DFT results

TaMoCO (P3m1) (on the lattice of TaMoCN) was studied in GGA-PBEsol, where its phonon-limited basal-plane resistivity at room temperature equals 51.34 μΩ cm, its phonon-limited electrical resistivity ρ_c at room temperature equals 153.4 μΩ cm, its electron-phonon coupling constant λ equals 1.568 and its mean free path of electrons at room temperature equals 1.635 nm.
TiTaC2 (R-3m) was studied in GGA-PBEsol, where its phonon-limited basal-plane resistivity at room temperature equals 14.18 μΩ cm, its phonon-limited electrical resistivity ρ_c at room temperature equals 13.69 μΩ cm, its electron-phonon coupling constant λ equals 0.488 and its mean free path of electrons at room temperature equals 7.073 nm.
tetragonal TiZrN (#129) was studied in GGA-PBEsol, where its phonon-limited basal-plane resistivity at room temperature equals 44.63 μΩ cm, its phonon-limited electrical resistivity ρ_c at room temperature equals 53.72 μΩ cm, its electron-phonon coupling constant λ equals 0.962 and its mean free path of electrons at room temperature equals 2.131 nm.
In experiments on unstrained Ta (Im-3m), the resistivity is 13.5 μΩ cm (298 K) and the electron–phonon coupling constant is 0.69 (empirical, from tunnelling or Tc measurements). In experiments on unstrained Ta (bcc, Im-3m), the resistivity is 12.4 μΩ cm (293 K). Within r²SCAN, alpha-tantalum (+0.5% biaxial strain in the (001) plane) is found to have a phonon-limited basal-plane resistivity at room temperature of 14.73 μΩ cm, a phonon-limited electrical resistivity ρ_c at room temperature of 14.40 μΩ cm, an electron-phonon coupling constant λ of 1.030 and a mean free path of electrons at room temperature of 3.312 nm.
Measurements on AlNaSi (P4/nmm) find a resistivity of 900 μΩ cm (anti-PbFCl type, tetragonal, single crystal, in the basal plane, 300 K, four-terminal resistivity) and a resistivity of 19700 μΩ cm (tetragonal anti-PbFCl type, along c, 300 K, electrical transport). Within GGA-PBEsol, tetragonal AlNaSi (#129) (remark: doubtful) is found to have a phonon-limited basal-plane resistivity at room temperature of 63.66 μΩ cm, a phonon-limited electrical resistivity ρ_c at room temperature of 1964 μΩ cm, an electron-phonon coupling constant λ of 0.312 and a mean free path of electrons at room temperature of 7.171 nm.
As measured, unstrained Ir (Fm-3m) has a resistivity of 5.3 μΩ cm (293 K) and a resistivity of 5.3 μΩ cm (298 K, near room temperature). As measured, unstrained Ir (fcc, Fm-3m) has an electron–phonon coupling constant of 0.35. fcc Ir (Fm-3m) (+3.6% uniaxial strain along [001]) was studied in r²SCAN, where its phonon-limited basal-plane resistivity at room temperature equals 5.639 μΩ cm, its phonon-limited electrical resistivity ρ_c at room temperature equals 5.319 μΩ cm, its electron-phonon coupling constant λ equals 0.483 and its mean free path of electrons at room temperature equals 7.362 nm.
When Zn (P63/mmc) at ambient pressure is measured, the resistivity is 6 μΩ cm (along c, heading says room temperature, text says near 0 C) and the electron–phonon coupling constant is 0.38 (by McMillan's formula, from Tc and Debye temperature, mu* = 0.1). When Zn (hexagonal, P63/mmc) at ambient pressure is measured, the resistivity is 5.9 μΩ cm (single crystal, in the basal plane, 298 K). Within r²SCAN, hexagonal close-packed zinc (at 10 GPa) is found to have a phonon-limited basal-plane resistivity at room temperature of 5.981 μΩ cm, a phonon-limited electrical resistivity ρ_c at room temperature of 4.697 μΩ cm, an electron-phonon coupling constant λ of 0.286 and a mean free path of electrons at room temperature of 22.30 nm.
Within GGA-PBEsol, hexagonal NbWC2 (#187) (on the lattice of TaNbC2) is found to have a phonon-limited basal-plane resistivity at room temperature of 22.36 μΩ cm, a phonon-limited electrical resistivity ρ_c at room temperature of 104.9 μΩ cm, an electron-phonon coupling constant λ of 0.516 and a mean free path of electrons at room temperature of 3.943 nm.
Experiment gives unstrained Hf2Ge (I4/mcm) a resistivity of 40 μΩ cm (polycrystal, 293 K, four-probe). Within GGA-PBEsol, Hf2Ge (I4/mcm) (-2.4% biaxial strain in the (001) plane) is found to have a phonon-limited basal-plane resistivity at room temperature of 30.23 μΩ cm, a phonon-limited electrical resistivity ρ_c at room temperature of 12.79 μΩ cm, an electron-phonon coupling constant λ of 0.274 and a mean free path of electrons at room temperature of 8.702 nm.
trigonal TiZr2C3 (#164) was studied in GGA-PBEsol, where its phonon-limited basal-plane resistivity at room temperature equals 17.42 μΩ cm, its phonon-limited electrical resistivity ρ_c at room temperature equals 15.29 μΩ cm, its electron-phonon coupling constant λ equals 0.191 and its mean free path of electrons at room temperature equals 19.41 nm.
Experiment gives unstrained TiN (Fm-3m) a resistivity of 25 μΩ cm (bulk). Experiment gives unstrained TiN (face-centred cubic, Fm-3m) a resistivity of 21.7 μΩ cm. Within r²SCAN, rock salt titanium nitride (+2.4% uniaxial strain along [111]) is found to have a phonon-limited basal-plane resistivity at room temperature of 17.81 μΩ cm, a phonon-limited electrical resistivity ρ_c at room temperature of 18.93 μΩ cm, an electron-phonon coupling constant λ of 0.790 and a mean free path of electrons at room temperature of 3.479 nm.
Within GGA-PBEsol, tetragonal AuHf2 (#139) is found to have a phonon-limited basal-plane resistivity at room temperature of 27.20 μΩ cm, a phonon-limited electrical resistivity ρ_c at room temperature of 27.62 μΩ cm, an electron-phonon coupling constant λ of 0.323 and a mean free path of electrons at room temperature of 8.447 nm.
Measurements on TiAl (phase not stated) find a resistivity of 48.5 μΩ cm (fused sample). Within GGA-PBEsol, gamma-titanium aluminide (#123) is found to have a phonon-limited basal-plane resistivity at room temperature of 16.65 μΩ cm, a phonon-limited electrical resistivity ρ_c at room temperature of 30.89 μΩ cm, an electron-phonon coupling constant λ of 0.435 and a mean free path of electrons at room temperature of 5.133 nm.
Within GGA-PBEsol, hexagonal rhodium monotelluride (#194) is found to have a phonon-limited basal-plane resistivity at room temperature of 23.22 μΩ cm, a phonon-limited electrical resistivity ρ_c at room temperature of 20.64 μΩ cm, an electron-phonon coupling constant λ of 0.620 and a mean free path of electrons at room temperature of 4.783 nm.
niobium gallium carbide MAX phase was studied in GGA-PBEsol, where its phonon-limited basal-plane resistivity at room temperature equals 16.91 μΩ cm, its phonon-limited electrical resistivity ρ_c at room temperature equals 42.63 μΩ cm, its electron-phonon coupling constant λ equals 0.389 and its mean free path of electrons at room temperature equals 6.745 nm.
Within r²SCAN, trigonal Nb2ZrC3 (#164) is found to have a phonon-limited basal-plane resistivity at room temperature of 28.96 μΩ cm, a phonon-limited electrical resistivity ρ_c at room temperature of 29.43 μΩ cm, an electron-phonon coupling constant λ of 0.728 and a mean free path of electrons at room temperature of 4.300 nm.